Simulation summary

We ran PET-OMat-S (machine-learned potential) on ZrTiWN3 [P3m1] and found that its G$_H$ is 104.8 GPa, its Young's modulus (Voigt–Reuss–Hill average) is 280.4 GPa, its elastic tensor component C$_{11}$ is 412.6 GPa, its elastic tensor component C$_{12}$ is 189.6 GPa, its elastic tensor component C$_{13}$ is 256.2 GPa and its elastic tensor component C$_{33}$ is 361.1 GPa.

We ran SevenNet-l3i5 (machine-learned potential) on Sc2InAlO6 [P-6m2] and found that its G$_H$ is 64.08 GPa, its Young's modulus (Voigt–Reuss–Hill average) is 170.6 GPa, its elastic tensor component C$_{11}$ is 259.8 GPa, its elastic tensor component C$_{12}$ is 162.5 GPa, its elastic tensor component C$_{13}$ is 112.3 GPa and its elastic tensor component C$_{33}$ is 233.5 GPa.

As measured, Se (P3121) has a shear modulus of 6.46 GPa (gray), a Young's modulus of 23.4 GPa (hexagonal, isotropic average of single-crystal elastic constants, ultrasonics), a C11 of 19.8 GPa (at room temperature, on a single crystal), a C12 of 6.6 GPa (single crystal) and a C13 of 20.2 GPa (single crystal). When Se [P3121] is calculated with DFT (PBE) (remark: doubtful: it relaxed to a cell whose proportions differ from the given one's by over 8%), the G$_H$ is 7.86 GPa, the Young's modulus (Voigt–Reuss–Hill average) is 18.82 GPa, the elastic tensor component C$_{11}$ is 9.46 GPa, the elastic tensor component C$_{12}$ is 2.40 GPa and the elastic tensor component C$_{13}$ is 9.71 GPa.

When NiSi2 [Fm-3m] is calculated with PET-MAD-S 1.6 (machine-learned potential), the G$_H$ is 85.74 GPa, the Young's modulus (Voigt–Reuss–Hill average) is 219.6 GPa, the elastic tensor component C$_{11}$ is 262.4 GPa, the elastic tensor component C$_{12}$ is 119.2 GPa and the elastic tensor component C$_{44}$ is 96.71 GPa.

We ran DFT (PBE) on trigonal Hg$_2$ZnCd$_3$SSe$_5$ [P3m1, trigonal] (remark: doubtful) and found that its G$_H$ is 13.33 GPa, its Young's modulus (Voigt–Reuss–Hill average) is 36.45 GPa, its elastic tensor component C$_{11}$ is 60.42 GPa, its elastic tensor component C$_{12}$ is 39.90 GPa, its elastic tensor component C$_{13}$ is 32.38 GPa and its elastic tensor component C$_{33}$ is 82.05 GPa.

When Sr2NbHfO6 [P4/mmm] is calculated with MACE-MPA-0 (machine-learned potential), the G$_H$ is 82.76 GPa, the Young's modulus (Voigt–Reuss–Hill average) is 212.2 GPa, the ν$_{VRH}$ is 0.282, the longitudinal acoustic velocity (polycrystalline average) is 6.490 km s⁻¹, the transverse sound velocity v$_t$ of the polycrystalline aggregate is 3.577 km s⁻¹ and the Θ$_D$ (elastic) is 493.2 K.

When InGa2As2Bi [P3m1] is calculated with PET-OMat-S (machine-learned potential), the G$_H$ is 17.42 GPa, the Young's modulus (Voigt–Reuss–Hill average) is 45.84 GPa, the elastic tensor component C$_{11}$ is 58.66 GPa, the elastic tensor component C$_{12}$ is 26.87 GPa, the elastic tensor component C$_{13}$ is 31.11 GPa and the elastic tensor component C$_{33}$ is 85.58 GPa.

Experimentally, Fe3Al (Fm-3m) has a Young's modulus of 140 GPa and a C11 of 171 GPa (298 K). We ran DFT (PBE) on D03 Fe$_3$Al (remark: doubtful) and found that its G$_H$ is 59.59 GPa, its Young's modulus (Voigt–Reuss–Hill average) is 159.9 GPa, its elastic tensor component C$_{11}$ is 185.8 GPa and its ν$_{VRH}$ is 0.342.